Simulation summary

B2PN in P-4m2, no. 115 was studied in PBEsol, where its average volume per atom equals 8.6 Å³ per atom.
Within PBEsol, Al2Mn4ScLaMg2 in C222, no. 21 is found to have an average volume per atom of 17.6 Å³ per atom.
GaZrSc2 in P4/mmm, no. 123 was studied in SG4, where its average volume per atom equals 20.7 Å³ per atom.
Within r2SCAN, PbCdAs2 in P-4m2, no. 115 is found to have an average volume per atom of 30.0 Å³ per atom.
Zn5MgS4Se2 in P3m1, no. 156 (-2% biaxial strain in the (0001) plane) was studied in PBEsol, where its average volume per atom equals 20.2 Å³ per atom.
Sn3Si4C3 in R3m, no. 160 (+3% biaxial strain in the (0001) plane) was studied in PBEsol, where its average volume per atom equals 18.3 Å³ per atom.
FeV5 in P4/mmm, no. 123 was studied in PBEsol, where its average volume per atom equals 12.3 Å³ per atom.
Experimentally, ZnHOF (Pnma) has a volume of 9.38 Å³/atom (diffraction). Within PBEsol, ZnHOF in Pmn2_1, no. 31 is found to have an average volume per atom of 9.0 Å³ per atom.
In experiments on ZnBaGe (P63/mmc), the volume is 27.68 Å³/atom (diffraction). Within PET-OMat-S (machine-learned potential), ZnBaGe in Cmcm, no. 63 is found to have an average volume per atom of 28.4 Å³ per atom.
VCa5O6 in C2/m, no. 12 (+2% uniaxial strain along [010]) was studied in AM05 (remark: not the ground state), where its average volume per atom equals 12.9 Å³ per atom.
Measurements on KBe2BO3F2 (R32) find a volume of 11.78 Å³/atom (diffraction). Within r2SCAN, KBe2BO3F2 in R32 is found to have an average volume per atom of 11.6 Å³ per atom.
GaCoBa2 in R3m, no. 160 was studied in BEEF-vdW, where its average volume per atom equals 35.9 Å³ per atom.
Within r2SCAN, AlZnCuAu in F-43m, no. 216 is found to have an average volume per atom of 14.3 Å³ per atom.
Within PBEsol, Ga2AsSb in P-4m2, no. 115 (+0.75% biaxial strain in the (001) plane) is found to have an average volume per atom of 25.8 Å³ per atom.
Al3Cu4Ti in I4/mmm, no. 139 was studied in HSE06 (remark: doubtful: it relaxed to a cell whose proportions differ from the given one's by over 8%), where its average volume per atom equals 13.5 Å³ per atom.
Mo5Nb3 in P4mm, no. 99 was studied in PBEsol, where its average volume per atom equals 16.1 Å³ per atom.